Calculated properties

YBiO3 (space group C2/c) was studied in HISS, where its theoretical widest gap near the Fermi level equals 4.878 eV and its theoretical gap between filled and empty levels equals 4.878 eV. As measured, YBiO3 (defective fluorite-type cubic, Fm-3m) has a smallest direct gap of 3.6 eV (film, spectroscopic ellipsometry and optical transmission).
Within rVV10, In substituting for Fe (10-fold site) in Fe2Te (space group P-3m1) (1 in 16) is found to have a density of states within about 0.4 eV of the Fermi level of 0.953 states/eV per atom, a spin polarisation near the Fermi level of -14.45 %, a net spin moment of the cell of 29.36 μB and a largest spin moment on one atom of 2.397 μB.
Within PBEsol+DMFT, SrRuGa (space group P4/nmm) is found to have a largest lasting moment of a d shell in the paramagnet of 0.105 μB, a largest instantaneous moment of a d shell of 1.406 μB and a mass enhancement of the quasiparticles of 1.121.
The neutral Va_{O} defect (site 4 of 5) in triclinic VBiSrO₅ (space group P1̄, triclinic) (32-atom cell) was studied in PBEsol, where its theoretical widest gap near the Fermi level equals 1.648 eV and its theoretical gap between filled and empty levels equals 1.648 eV.
monoclinic Ni₄RuCo₅Rh₂ (space group Cm, monoclinic) was studied in HSEsol, where its density of states within about 0.4 eV of the Fermi level equals 0.405 states/eV per atom, its spin polarisation near the Fermi level equals -42.92 % and its largest spin moment on one atom equals 2.218 μB.
Within PET-OMat-S+D3(BJ) (machine-learned potential), monoclinic Bi₂Sb₂S₂Te₃Se (space group Cm, monoclinic) is found to have a volume of 29.4 Å³ per atom.
the hexagonal Al₃IrNb₂(101̄0) surface (space group P6₃/mmc, hexagonal) (13.4 Å film) was studied in MS0, where its work function equals 3.89 eV.
Within HSE06, the As_{Si} defect in orthorhombic MnHfSi (space group Pnma, orthorhombic) (12.5% As) is found to have a density of states within about 0.4 eV of the Fermi level of 0.369 states/eV per atom, a spin polarisation near the Fermi level of -48.84 %, a net spin moment of the cell of 23.14 μB and a largest spin moment on one atom of 3.342 μB.
Within rSCAN, tetragonal Nb₃Si₂ (space group P4/mbm, tetragonal) (remark: doubtful: the average over energy may be far from the value at the Fermi level itself, and can even change the other way) is found to have a density of states within about 0.4 eV of the Fermi level of 0.541 states/eV per atom.
A neutral La interstitial in LaCuAuGe2 (space group I-4m2) (25-atom cell, from the pure elements) was studied in HSE06 (remark: doubtful: it includes the strain energy of another functional's geometry), where its formation energy equals 4.01 eV.
hexagonal GaPdMg (space group P6̄2m, hexagonal) was studied in PET-OMAD-S (machine-learned potential), where its formation energy equals -0.59 eV per atom.
Within r2SCAN+rVV10, the (110) surface of Ta2MoFe (space group Fm-3m) (8.8 Å film) (remark: doubtful: it includes the strain energy of another functional's geometry) is found to have a surface energy of 3.28 J/m².
Within r2SCAN, monoclinic AuRb₃KBr₂Cl (space group Pm, monoclinic) is found to have a theoretical band gap of 3.79 eV.
Within PET-MAD-S 1.6 (machine-learned potential), tetragonal Ga₂CuPdCa (space group I4̄m2, tetragonal) is found to have a shear modulus (Hill average) of 20.19 GPa, a Young's modulus (Hill average) of 55.92 GPa, an elastic constant C11 of 116.3 GPa, an elastic constant C12 of 43.36 GPa, an elastic constant C13 of 78.86 GPa and an elastic constant C33 of 105.3 GPa.
Within WC, Sr2CuAu3Sn4 (space group P1) (remark: doubtful: it includes the strain energy of another functional's geometry) is found to have a formation energy of -0.51 eV per atom.
trigonal Ga₂Pt₂CaBa (space group P3̄m1, trigonal) was studied in r2SCAN, where its density of states within about 0.2 eV of the Fermi level equals 0.496 states/eV per atom.